Ru3Ti5 (P4/mmm, tetragonal)
functional: TPSS
computed energy gap: 0.00 eV

Co3Zn4 (R-3m, rhombohedral)
functional: DFT-r2SCAN
computed energy gap: 0.00 eV

Cl6CuNa2Sn (R3, rhombohedral), pressure: 2 GPa
functional: PBEsol+SOC
computed energy gap: 0.00 eV

Ga5In3S3Se5 (P3m1, trigonal)
functional: DFT (LDA)
computed energy gap: 0.68 eV

Ca3Ga2Ru2Sr (Cm, monoclinic)
functional: DFT-HSE06
computed energy gap: 0.00 eV

C24H16S2 (P21/c), at 2 GPa
functional: HSE06+D3
computed energy gap: 2.32 eV

C4Cl4S3 (P-1, triclinic), pressure: 3 GPa
functional: HSE06+D3
computed energy gap: 2.87 eV

Fe2OsP4Ru (Pm, monoclinic)
functional: DFT-HSE06
computed energy gap: 0.00 eV

Nb3Pb2 (P4/mbm, tetragonal)
functional: DFT-r2SCAN
computed energy gap: 0.00 eV

Cl6SnZn (R-3, rhombohedral), -1.5% biaxial strain parallel to (0001)
functional: DSH
computed energy gap: 4.14 eV

CdF2 (Pnma), +3% biaxial strain in the (010) plane
functional: DD-r²SCANH
computed energy gap: 6.83 eV
experimental value: unstrained CdF2 (Fm-3m): band gap = 8.0 eV (approximate)

InO6PbSbSr (F-43m, cubic), fixed PbSrBiSbO6 cell
functional: DFT-HSE06
computed energy gap: 1.88 eV

GeMn3 (Pm-3m, cubic), uniaxial [001] strain of -1.5%
functional: DFT (LDA)
computed energy gap: 0.00 eV
experimental value: unstrained GeMn3 (phase not stated): band gap = 0 eV (a metal, no gap)

TaSn2S6 (R-3), on the lattice of VSn2S6
functional: r²SCAN+D3(BJ)
computed energy gap: 0.00 eV

Mn3Pd12Ta (P4/mmm, tetragonal)
functional: v2-sregTM
computed energy gap: 0.00 eV

C4H12Br6O4Ta2 (P-1, triclinic), -4.5% biaxial strain parallel to (001)
functional: HSE06+D3
computed energy gap: 3.59 eV

thiourea (CH4N2S) (P21/c, monoclinic), pressure: 4 GPa
functional: HSE06+D3
computed energy gap: 5.23 eV

AgCs2F6Sb (Fm-3m, cubic), fixed Cs2KSbF6 cell
functional: PBE0
computed energy gap: 4.31 eV

C7H7ClO4 (P-1, triclinic), (010) plane strained biaxially by +4.5%, remaining dimensions unchanged
functional: DSH
computed energy gap: 6.00 eV

PdS6Ta2 (C2/m, monoclinic), (100) plane strained biaxially by +3%, remaining dimensions unchanged
functional: rVV10
remark: doubtful: the gap is so narrow that the bands may be crossed or inverted
computed energy gap: 0.09 eV
experimental value: PdS6Ta2 (C2/m): band gap = 0.82 eV (nanostructure, 3 layers)

Ag2Au5Mg (I4/mmm, tetragonal)
functional: DFT-r2SCAN
computed energy gap: 0.00 eV

AlCo2Fe (P4/mmm, tetragonal)
functional: DFT-r2SCAN
computed energy gap: 0.00 eV

GaHf2O6Rb (P4/mmm, tetragonal), pressure: 10 GPa
functional: DFT (LDA)
computed energy gap: 1.69 eV

BaO6RuScSr (F-43m, cubic)
functional: DFT-r2SCAN
remark: not the ground state
computed energy gap: 0.63 eV